Al4IrRh2 (Cmmm) was studied in PET-OMat-S (machine-learned potential) (remark: without LO-TO splitting), where its highest-frequency Γ mode without LO–TO splitting equals 365 cm⁻¹. In the lab, ScSe (Fm-3m) shows a volume of 20.09 Å³/atom (diffraction). rock-salt ScSe (Fm-3m) was studied in MS2, where its volume per atom equals 20.2 A^3/atom. L12 titanium trialuminide (+1.5% [110]/[001] shear strain) was studied in HSE06, where its lowest optical-branch frequency at the BZ center (negative for an imaginary mode) equals 266.7 cm⁻¹. Within HSE06, Bi2Ca2SSr2 (I4/mmm) is found to have a volume per atom of 34.0 A^3/atom. As measured, Hf2InC (P63/mmc) has a resistivity of 55 μΩ cm (211 MAX phase, 300 K). Within r²SCAN, hafnium indium carbide MAX phase is found to have an electrical resistivity at 300 K of 12.4 μΩ·cm. Ni5V (C2/m) was studied in HSE06, where its lowest optical-branch frequency at the BZ center (negative for an imaginary mode) equals 172.7 cm⁻¹. Within RS-DDH, AuK3O2Rb2Te (Pmm2) is found to have a calculated smallest direct gap of 3.649 eV. Within r²SCAN+rVV10+SOC, BrGeI2In (Cm) is found to have a calculated band gap of 1.49 eV. Within LDA, Cs2AuP (Cmcm) is found to have a volume per atom of 31.2 A^3/atom. Within PET-OMat-S (machine-learned potential), CdTe3Zn2 (P31m) is found to have a bulk modulus B of 39 GPa. Within PET-MAD-S 1.6 (machine-learned potential), GaKSi (P-6m2) is found to have a ΔH_f of -0.21 eV per atom. Nb5Ru3 (P4/mmm) was studied in HSEsol, where its electronic density of states near the Fermi level (within about 0.2 eV) equals 0.739 states/eV per atom. Cu3In (Pm-3m) (at the lattice parameters of Ag3In) was studied in PBEsol, where its electronic density of states near the Fermi level (within about 0.2 eV) equals 0.360 states/eV per atom, its average Fermi velocity equals 10.16 10⁵ m/s, its direction-averaged Drude plasma frequency equals 7.913 eV and its direction-averaged resistivity scaling figure of merit (ρ_0λ) equals 8.777 10⁻¹⁶ Ω m². Al2Ru3Ta (P4/mmm) was studied in PBEsol, where its elastic stiffness constant C33 equals 409.6 GPa, its elastic stiffness constant C44 equals 108.4 GPa, its Voigt-Reuss-Hill Poisson ratio ν_VRH equals 0.278, its longitudinal sound velocity v_l (polycrystalline) equals 6.154 km/s, its transverse sound velocity v_t of the polycrystalline aggregate equals 3.415 km/s and its θ_D^el equals 469.5 K. Within PBEsol, Cu2SiTe3 (Cmc21) (remark: without LO-TO splitting) is found to have a highest-frequency Γ mode without LO–TO splitting of 351 cm⁻¹. CrHf2N3 (Immm) (-1.5% isotropic strain within the (001) plane) was studied in PBEsol+DMFT, where its largest lasting magnetic moment of any d shell in the paramagnetic regime equals 2.213 μ_B and its maximum equal-time d-shell moment equals 2.669 μ_B. GaSe2Y (Pm) was studied in MACE-MPA-0 (machine-learned potential), where its ΔH_f equals -1.27 eV per atom. CuGaIrPd (F-43m) was studied in rev-vdW-DF2, where its elastic stiffness constant C44 equals 102.2 GPa, its Voigt-Reuss-Hill Poisson ratio ν_VRH equals 0.355, its longitudinal sound velocity v_l (polycrystalline) equals 4.679 km/s, its transverse sound velocity v_t of the polycrystalline aggregate equals 2.220 km/s and its θ_D^el equals 310.1 K. CuSb2Sn (Cmmm) was studied in LDA, where its volume per atom equals 23.4 A^3/atom. Within r²SCAN+D3(BJ), Ta6MoW3 (Amm2) is found to have an electronic density of states near the Fermi level (within about 0.2 eV) of 0.794 states/eV per atom. Within PBEsol, BiLuO3 (R-3) is found to have a volume per atom of 14.7 A^3/atom. magnesium metavanadate (C2/m) was studied in DD-PBE0+SOC, where its calculated smallest direct gap equals 5.206 eV. Within r²SCAN+rVV10, IrRuScZr (F-43m) is found to have a ΔH_f of -0.93 eV per atom. Li2Si (R-3m) was studied in WC, where its electronic density of states near the Fermi level (within about 0.2 eV) equals 0.180 states/eV per atom.